First-principles data

## SnSi5 (Imm2), at 1 GPa
GW (G0W0@PBE) results
computed minimum direct band gap: 1.055 eV

## ordered In0.5Ga0.5S, nanosheet
MS2 results
enthalpy of formation: -0.6 eV atom⁻¹

## tetragonal I1 Mg1 S2 Sc1 (I-4m2, no. 119)
DFT-PBEsol results
static k value: 19

## triclinic Mn6 Na5 O12 (P1, no. 1)
PBE+U results
net magnetic moment μ: 0.7 μ_B/atom

## orthorhombic As3 B4 In4 Sb5 (Pmm2, no. 25)
DFT-r2SCAN results
mean atomic volume: 24 Å³ per atom

## cubic Ba2 La1 Nb1 O6 (Fm-3m, no. 225)
HSE06@PBE results
computed minimum direct band gap: 4.972 eV

## monoclinic Cd1 S3 Se3 Zn5 (Cm, no. 8), +1.5% isotropic strain within the (100) plane
PW91 results
computed minimum direct band gap: 1.472 eV

## tetragonal Ga4 La1 Pt4 Y1 (P4mm, no. 99), -1% isotropic strain within the (001) plane
DFT-PBE results
remark: doubtful: it includes the strain energy of another functional's geometry
strain energy per atom: 7.010 meV per atom

## rhombohedral Pb3 S3 Se2 Zn2 (R3m, no. 160)
DFT-PBE results
enthalpy of formation: -0.5 eV atom⁻¹

## orthorhombic O8 Si1 Sn1 Zr2 (Pmmm, no. 47)
DFT-PBEsol results
hole effective mass (harmonic mean over directions): 2.194 m_0

## trigonal Mo1 W2 (P-3m1, no. 164), +3% isotropic strain within the (0001) plane
revPBE results
near-Fermi-level density of states (DOS, window half-width ≈ 0.2 eV): 0.515 states/eV per atom
Fermi-surface average of vF: 7.270 10⁵ m/s

## hexagonal Ca1 Ge1 Sb2 Zn1 (P-6m2, no. 187)
r²SCAN+rVV10 results
mean atomic volume: 28 Å³ per atom

## trigonal S3 Se5 Sn3 Ti1 (P3m1, no. 156), +1% isotropic strain within the (0001) plane
DFT-HSE06 results
computed electronic band gap: 0.9 eV

## alpha-WB (I41/amd), -1.6% biaxial strain in the (001) plane
DFT-r2SCAN results
a-axis length: 3.082 Å
cell parameter along the c axis: 17.15 Å
density: 15.87 g/cm^3
average nearest-neighbour interatomic distance: 2.078 Å
shortest bond length from W to its first coordination sphere: 2.291 Å
largest W–ligand distance in the first coordination shell: 2.531 Å
experimental value: unstrained WB (I41/amd): density = 15.2 g/cm³ (298 K); unstrained WB (α-MoB type, tetragonal, I41/amd): a = 3.115, c = 16.92 Å

## WC-type niobium mononitride, +2% axial strain along [0001] at fixed cross-section
WC results
near-Fermi-level density of states (DOS, window half-width ≈ 0.2 eV): 0.105 states/eV per atom
strain energy per atom: 10.53 meV per atom
σ_uniaxial (tensile > 0): 15.50 GPa

## tetragonal strontium hafnate (I4/mcm, no. 140)
WC results
mean atomic volume: 14 Å³ per atom

## wurtzite zinc telluride
bond-order (force field) results
bulk modulus: 59 GPa
experimental value: ZnTe (F-43m): bulk modulus = 50.9 GPa

## hexagonal sodium sulphide (P63/mmc, no. 194)
MACE-MPA-0 (machine-learned potential) results
mean atomic volume: 21 Å³ per atom
experimental value: Na2S (Fm-3m): volume = 23.39 Å³/atom (diffraction)

## trigonal Al3 As2 Sb1 (P3m1, no. 156)
PBE+D3 results
average electron effective mass: 0.10 m_0

## rock-salt ScN (Fm-3m), -2% biaxial strain in the (001) plane
DFT-PBEsol results
density: 4.511 g/cm^3
average nearest-neighbour interatomic distance: 2.192 Å
shortest bond length from Sc to its first coordination sphere: 2.192 Å
largest Sc–ligand distance in the first coordination shell: 2.259 Å
strain component in the direction normal to (001): 1.037 %
experimental value: unstrained ScN (NaCl type, Fm-3m): density = 4.34 g/cm³ (298 K)

## BaPbZr2O6 (P4/mmm), +0.5% biaxial strain in the (001) plane
DFT (LDA) results
computed minimum direct band gap: 3.455 eV

## rhombohedral KNbO3 (R3m), +1.6% biaxial strain in the (0001) plane
PET-OMAD-S (machine-learned potential) results
frequency of the lowest Γ-point optical mode (negative values denote imaginary frequencies): 159.8 1/cm

## tetragonal B2 Ga1 In1 N4 (P-42m, no. 111)
PET-OMAD-S+D3(BJ) (machine-learned potential) results
bulk modulus: 240 GPa

## tetragonal Hf1 Mn1 O6 Sr2 (P4/mmm, no. 123)
DFT-PBEsol results
remark: not the ground state; doubtful
near-Fermi-level density of states (DOS, window half-width ≈ 0.2 eV): 0.148 states/eV per atom
spin polarization near the Fermi level: 88.79 %

## K2NaCl3 (P-3m1), -1.2% biaxial strain in the (0001) plane
DFT-PBE results
mean atomic volume: 29 Å³ per atom

## hexagonal Al5 Rh2 (P63/mmc, no. 194), +1.5% isotropic strain within the (10-10) plane
PET-MAD-S 1.6 (machine-learned potential) results
strain energy per atom: 5.180 meV per atom
average in-plane stress (σxx + σyy)/2 (tensile > 0): 3.552 GPa

## W2MoSi6 (C222)
DFT-PBEsol results
remark: without LO-TO splitting
highest-frequency Γ mode without LO–TO splitting: 421 1/cm

## tetragonal ordered PbS0.25Se0.75 (I4/mmm, no. 139), +0.75% [001] uniaxial strain
DFT-PBEsol results
strain energy per atom: 0.614 meV per atom
σ_uniaxial (tensile > 0): 0.973 GPa

## Li4CaN2 (I41/amd)
DFT-PBEsol results
hole effective mass (harmonic mean over directions): 3.268 m_0

## ilmenite-type zinc metastannate, +2% isotropic strain within the (0001) plane
DFT-PBE results
computed minimum direct band gap: 1.415 eV
experimental value: unstrained ZnSnO3 (R-3): band gap = 3.7 eV (powder, optical absorption)

## cubic Ni2 Pb1 Zn1 (Fm-3m, no. 225), same cell size and shape as Ni2ZnGe
DFT-PBE results
near-Fermi-level density of states (DOS, window half-width ≈ 0.2 eV): 0.371 states/eV per atom
Fermi-surface average of vF: 8.246 10⁵ m/s
maximum atom-resolved spin moment: 0.000 Bohr magnetons

## orthorhombic As1 Cd1 (Pbca, no. 61), +1.6% isotropic strain within the (001) plane
DFT-PBEsol results
largest Cd–ligand distance in the first coordination shell: 3.060 Å
strain component in the direction normal to (001): -1.466 %